Computed values

crystal, symmetry, system, theory, calculated smallest direct gap [eV], observed
MgGeN2, R-3m, -, GGA-PBE, 2.912, "MgGeN2 (Pna21): band gap = 4.28 eV (film, optical transmittance)"
GaAlN2 (gallium aluminum nitride), No. 8, "(010) facet, 6.3-Å-thick slab", HSE06@PBE, 3.449, -